DFT results

Crystal, Symmetry, Theory, Average volume per atom [A^3/atom], measured
TlHg5Cl11, C2/m, PBE, 33, volume 27.67 Å³/atom (diffraction)
rhombohedral RbYS2, R-3m, PBE, 28, "volume 26.95 Å³/atom (302 K, diffraction)"
tetragonal Rb3Co4O8, P-4, r2SCAN+U, 17, -
orthorhombic NiCr2O4, Imma, r2SCAN+U, 10, NiCr2O4 (I41/amd): volume 10.07 Å³/atom (diffraction)
orthorhombic UO2, Cmc21, r2SCAN+U, 14, UO2 (Fm-3m): volume 13.63 Å³/atom (diffraction)
monoclinic AgFe2O4, C2/m, r2SCAN+U, 14, -
orthorhombic MoN, Cmce, r²SCAN, 10, MoN (P63mc): volume 10.01 Å³/atom (diffraction)
CaFe2O4-type LiFeTiO4, Pnma, r2SCAN+U, 10, -
monoclinic Sr2GeAs2, P21/c, r2SCAN+rVV10, 27, -
HfFe4Sb, F-43m, r²SCAN, 15, -
LiLaSn2, Cmcm, PBE, 25, -
hexagonal Lu2YBi3, P63/mcm, r²SCAN, 31, -
ThSe3, P21/m, rev-vdW-DF2, 29, -
BeAl2C2, R-3m, r²SCAN, 10, -
tetragonal Hf2PdSb3, P-4m2, r²SCAN, 22, -
orthorhombic V2O5, Fdd2, r²SCAN, 18, V2O5 (Pmmn): volume 12.91 Å³/atom (diffraction)